{"formula": "SrZn2F6", "sg": "C2/m, monoclinic", "xc": "DFT-HSE06", "shortest distance between two atoms [Å]": 1.971}
{"formula": "Nb5Mo4Al", "sg": "P4/mmm, tetragonal", "case": "(110) slab, 4.6 Å slab", "xc": "HSE03", "work function [eV]": 4.50}
{"formula": "1T-hafnium ditelluride", "case": "platinum substitutional on hafnium, 1 of 9 replaced", "xc": "PET-OMAD-S (machine-learned potential)", "remark": "doubtful: it includes the strain energy of another functional's geometry", "substitution energy [eV]": 2.33}
{"formula": "Cu2CrS4", "sg": "P-42m, tetragonal", "case": "two-dimensional structure, 3-layer", "xc": "r2SCAN+rVV10", "cleavage energy [J/m²]": 0.34}
{"formula": "Na2LiTaS4", "sg": "P-42m, tetragonal", "case": "molybdenum substitutional on tantalum, 1 of 4 replaced", "xc": "AM05", "substitution energy [eV]": 2.32}
{"formula": "Y2Cu3Zn4Al", "sg": "P-4m2, tetragonal", "case": "neutral native aluminum interstitial, 40-atom supercell", "xc": "r2SCAN+SOC", "density of states within about 0.4 eV of the Fermi level [states/eV per atom]": 0.475}
{"formula": "TaRuCo2", "sg": "I4/mmm, tetragonal", "xc": "MACE-MPA-0 (machine-learned potential)", "bulk modulus [GPa]": 232}
{"formula": "Fe2NiTe2", "case": "vanadium substitutional on iron in a sheet, 1 of 8 replaced", "xc": "DFT-PBEsol", "substitution energy [eV]": -0.90}
{"formula": "Cu2CoSnSe4", "sg": "I-42m", "case": "Ge substituting for Sn, 1 in 4", "xc": "MACE-MPA-0 (machine-learned potential)", "substitution energy [eV]": 0.29}
{"formula": "AgCuS6", "sg": "P-1, triclinic", "case": "neutral silver-on-copper antisite defect, 32-atom supercell", "xc": "r2SCAN+D3(BJ)", "density of states within about 0.4 eV of the Fermi level [states/eV per atom]": 0.283}
{"formula": "Cr2MoVN4", "sg": "P-6m2, hexagonal", "xc": "DFT (LDA)", "density of states within about 0.4 eV of the Fermi level [states/eV per atom]": 0.550}
{"formula": "TlCu3Se2", "sg": "C2/m, monoclinic", "case": "(100) slab, 13.8 Å slab", "xc": "DFT-HSE06", "mean distance to the nearest neighbour [Å]": 2.549, "distance between the film's outermost nuclei [Å]": 12.47, "shortest distance between two atoms [Å]": 2.326}
{"formula": "CaRhN", "sg": "P42/mmc, tetragonal", "case": "neutral missing nitrogen atom, 24-atom cell, chemical potentials of the pure elements", "xc": "r2SCAN+SOC", "formation energy [eV]": 3.21}
{"formula": "K2CuNbSe4", "sg": "Fddd, orthorhombic", "xc": "DFT-HSE06", "calculated band gap [eV]": 2.53}
{"formula": "TaCu2", "sg": "P6/mmm, hexagonal", "xc": "rev-vdW-DF2", "calculated band gap [eV]": 0.00}
{"formula": "LaLu3Cr4C2Si4", "sg": "Amm2, orthorhombic", "xc": "r2SCAN+rVV10", "formation energy [eV per atom]": -0.45}
{"formula": "Mo4GaGeC2", "sg": "P-6m2, hexagonal", "xc": "optPBE-vdW", "density of states within about 0.4 eV of the Fermi level [states/eV per atom]": 0.589}
{"formula": "nickel antimonate (NiSb2O6)", "sg": "P42/mnm, tetragonal", "case": "(100) slab, 9.3 Å slab", "xc": "DFT-PBEsol", "calculated band gap [eV]": 0.24, "experimental value": "NiSb2O6 (tetragonal trirutile, P42/mnm): band gap = 3.2 eV (powder, nanostructure, UV-vis absorption)"}
{"formula": "L12 Pt3Ag", "case": "vanadium substitutional on silver, 1 of 8 replaced", "xc": "DFT-r2SCAN", "lattice constant a [Å]": 3.956, "mean distance from the doped site to its 12 nearest neighbours [Å]": 2.737, "change in volume per atom [%]": -0.842}
{"formula": "Ti6Ni7", "sg": "R-3m", "case": "(10-11) surface, 12.1 Å film", "xc": "DFT-HSE06", "calculated band gap [eV]": 0.00}
{"formula": "YCoSi", "sg": "P4/nmm, tetragonal", "case": "(100) slab, 7.8 Å slab", "xc": "DFT (LDA)", "remark": "doubtful: it includes the strain energy of another functional's geometry", "surface energy [J/m²]": 1.85}
{"formula": "Ga3BN2P2", "sg": "P3m1, trigonal", "case": "(11-20) slab, 6.7 Å slab", "xc": "WC", "electron affinity [eV]": 4.06}
{"formula": "SrCa8Bi6", "sg": "R-3", "case": "(10-11) surface, 14.8 Å film", "xc": "HISS+SOC", "remark": "doubtful: it includes the strain energy of another functional's geometry", "surface energy [J/m²]": 0.60}
{"formula": "Mn2NiAl3", "sg": "P4/mmm, tetragonal", "case": "(110) slab, 3.9 Å slab", "xc": "DFT-HSE06", "largest spin moment on one atom [μB]": 4.230}
{"formula": "CrPd3Cu3", "sg": "P63/m, hexagonal", "xc": "PET-OMat-S (machine-learned potential)", "remark": "not the ground state", "volume [Å³ per atom]": 13.8}
{"formula": "K2CuP", "sg": "Cmcm, orthorhombic", "case": "neutral missing phosphorus atom, 32-atom cell, chemical potentials of the pure elements", "xc": "BLYP+D3(BJ)", "remark": "doubtful: it includes the strain energy of another functional's geometry", "formation energy [eV]": 4.19}
{"formula": "WMoS2Te2", "sg": "Pm", "xc": "GLLB-SC", "calculated band gap [eV]": 0.95}
{"formula": "MoIr2Al8", "sg": "Immm, orthorhombic", "case": "neutral aluminum-on-iridium antisite defect, 44-atom cell, chemical potentials of the pure elements", "xc": "DFT-PBEsol", "formation energy [eV]": 4.06}
{"formula": "YAuO", "sg": "P4/nmm, tetragonal", "case": "(100) slab, 9.5 Å slab", "xc": "DFT-HSE06", "ionization potential [eV]": 3.77}
{"formula": "NiAgCu2In2", "sg": "P3m1, trigonal", "case": "(11-20) slab, 4.4 Å slab", "xc": "optPBE-vdW", "remark": "doubtful", "density of states within about 0.2 eV of the Fermi level [states/eV per atom]": 0.434}
{"formula": "Si5C", "sg": "P2/m, monoclinic", "case": "antimony substitutional on silicon (site 3 of 5), 1 of 20 replaced", "xc": "HISS", "density of states within about 0.4 eV of the Fermi level [states/eV per atom]": 0.068}
{"formula": "Ti6In2N", "sg": "P-3m1, trigonal", "case": "neutral interstitial oxygen, 27-atom supercell", "xc": "r2SCAN+D3(BJ)-ATM", "density of states within about 0.4 eV of the Fermi level [states/eV per atom]": 0.949}